* Ag2Hg (P6/mmm): MACE-MPA-0 (machine-learned potential) lowest q = 0 optical phonon frequency ν_opt (minus sign if imaginary) -45.60 cm⁻¹
* TiTaS4 (P-6m2): PBE+D3(BJ) ρ_calc 5.324 g/cm³, nearest-neighbor distance averaged over all atoms 2.448 Å, a 3.304 Å, c 11.78 Å, mean Ta-site bond distance (CN = 6) 2.469 Å
* Ba2CaTeO6 (I4/m): DFT-PBEsol (remark: doubtful) calculated direct band gap 3.354 eV
* TiNi5 (F-43m), lattice parameters set to ZrNi5 values: DFT-PBEsol calculated bandgap energy 0.0 eV
* HfZrMoN3 (P-3m1): PET-OMat-S (machine-learned potential) (remark: without LO-TO splitting) highest phonon wavenumber at q = 0 (without LO–TO splitting) 558 cm⁻¹
* YSc5N6 (P-3m1), (0001) biaxial strain, ε = +1.2%: PET-OMAD-S (machine-learned potential) V/N 12 Å^3/atom
* A-type Y2O3: HSE06@PBE calculated bandgap energy 5.9 eV [experiment: Y2O3 (Ia-3): band gap = 5.6 eV (approximate)]
* TiPtSi (Pnma), +1.6% (001) biaxial strain, out-of-plane dimension fixed: DFT-PBE nearest-neighbor distance averaged over all atoms 2.502 Å, shortest center-to-vertex distance in the Ti coordination polyhedron 2.667 Å, d_max from Ti to its first coordination shell 3.423 Å
* Bi2Sb2SeTe5 (Cm), +1.5% axial strain in the [010] direction: PBE+D3(BJ) d_max from Te to its first coordination shell 3.252 Å, mean transverse strain ε_trans -0.507 %
* Mn4InAlB4 (Cmmm), FM ordering: DFT-r2SCAN N(E) within ~0.4 eV of E_F 0.632 states/eV per atom, spin polarization P close to the Fermi level -17.25 %, maximum atom-resolved spin moment 1.711 μ_B
* CaCuOSe (Pmmm): SevenNet-l3i5 (machine-learned potential) enthalpy of formation -1.0 eV/atom
* CrGaS2Br2, sheet: DFT-PBEsol (remark: doubtful) valence band maximum below the vacuum level 5.8 eV
* CuSnS2 (P4mm): optB86b-vdW (remark: doubtful: it includes the strain energy of another functional's geometry) enthalpy of formation -0.3 eV/atom
* ZnGeN2 (R3m): PBE+D3(BJ) V/N 12 Å^3/atom [experiment: ZnGeN2 (Pna21): volume = 11.40 Å³/atom (diffraction)]
* GeSb4S4 (P-3m1): DFT (LDA) stiffness matrix element C44 43.32 GPa, isotropic Poisson ratio (VRH) 0.239
* LiB (P63/mmc), +6.75% shear strain between [0001] and [1-100]: DFT-PBE calculated bandgap energy 0.0 eV